Simulation summary

DFT-HSE06 run on MgMnPt2 (No. 47), at 3 gigapascals finished: density of states N(E) averaged over approximately EF ± 0.4 eV = 0.210 states/eV per atom, highest spin magnetic moment among all atomic sites = 4.406 Bohr magnetons
DFT-r2SCAN run on Fe2Pd (No. 65) (remark: doubtful: it relaxed to a cell whose proportions differ from the given one's by over 8%) finished: bulk modulus B0 = 172 GPa
DD-PBE0 run on FrAlS2 (No. 15) finished: calculated VBM–CBM gap = 5.27 eV
OFR2 run on Nb4VZn (No. 38) (remark: doubtful: it includes the strain energy of another functional's geometry) finished: mixing enthalpy with respect to Cmmm V5Zn and Cmmm Nb5Zn = 23.27 meV per atom
HSE06+BSE run on Sr2ScO3H (No. 107) finished: exciton binding energy (lowest direct state) = 0.757 eV, first bright exciton energy EX = 4.886 eV, index of refraction at 589 nm (excitons included) = 2.133
DFT-PBEsol run on orthorhombic nickel monosilicide (No. 62) finished: volume = 11.8 Å³/atom; vs experimental value: volume = 12.15 Å³/atom (diffraction)
DFT-HSE06 run on Mn3Pb (No. 225) (remark: not the ground state; without LO-TO splitting) finished: top zone-centre optical mode = 163 cm⁻¹
DFT-r2SCAN run on ordered PbGe0.5Sn0.5 (No. 156), biaxial ε∥ = -2.4%, (0001) plane finished: a = 4.504 Å, unit-cell parameter c = 15.49 Å, calculated density = 7.391 g/cm^3, ⟨dNN⟩ = 2.774 Å, smallest first-neighbour distance of tin = 2.796 Å, distance from tin to the furthest atom in its first coordination sphere = 2.858 Å
PET-OMAD-S (machine-learned potential) run on TlInS (No. 63) finished: lowest Γ-point phonon frequency excluding acoustic modes (imaginary reported as negative) = 29.81 cm⁻¹
r2SCAN-L run on K2HfTeO6 (No. 225), uniaxial strain ∥ [001]: +2.4%, transverse dimensions constant finished: E_strain = 7.382 meV per atom, uniaxial stress (tension positive) = 7.904 GPa
DFT-r2SCAN run on AlSbF6 (No. 12) finished: volume = 14.6 Å³/atom
DFT-HSE06 run on ScPtPd2 (P4/mmm), at 15 GPa finished: calculated VBM–CBM gap = 0.00 eV
r2SCANh run on ErAlO3 (R-3c) finished: calculated VBM–CBM gap = 4.57 eV
PET-MAD-S 1.6 (machine-learned potential) run on strontium zinc oxysulfide (No. 186) finished: bulk modulus B0 = 68 GPa
DFT-PBEsol run on Sc3VN4 (Cmmm) finished: enthalpy of formation = -1.83 eV atom⁻¹
PET-OMat-S+D3(BJ) (machine-learned potential) run on InCl2Br (No. 12) (remark: without LO-TO splitting) finished: top zone-centre optical mode = 269 cm⁻¹
DFT-PBEsol run on Al3NP2 (No. 156), at 20 gigapascals (remark: without LO-TO splitting) finished: top zone-centre optical mode = 755 cm⁻¹
DD-r2SCANH run on BaSrHf3Se8 (No. 8) finished: calculated lowest direct bandgap = 2.512 eV
DFT-PBEsol run on diarsenic pentasulfide (No. 43) finished: electron band mass = 0.81 m_e
SOGGA run on Ca2IrAgC (No. 123) finished: enthalpy of formation = -0.18 eV atom⁻¹
DFT-r2SCAN run on discandium trisulfide (No. 12), -2.25% strain applied along the [010] axis finished: distance from scandium to the furthest atom in its first coordination sphere = 2.710 Å, mean transverse strain ε_trans = 0.548 %
DFT-r2SCAN run on FeCo4 (No. 166) finished: lowest Γ-point phonon frequency excluding acoustic modes (imaginary reported as negative) = 66.41 cm⁻¹
DFT-PBEsol run on Ti2Cr (Cmcm), +2.4% uniaxial strain along [010], other dimensions held finished: density of states N(E) averaged over approximately EF ± 0.2 eV = 1.500 states/eV per atom, E_strain = 5.283 meV per atom, uniaxial stress (tension positive) = 4.353 GPa
PET-OMat-S (machine-learned potential) run on WMoIrPt (No. 47) finished: isotropic shear modulus μ (Hill approximation) = 156.4 GPa, modulus of elasticity (Hill average) = 397.2 GPa, polycrystalline Poisson's ratio ν (Hill average) = 0.270, longitudinal wave speed cL in a polycrystal = 5.226 km/s, polycrystalline transverse sound velocity = 2.933 km/s, Debye temperature ΘD from the average sound velocity = 392.0 K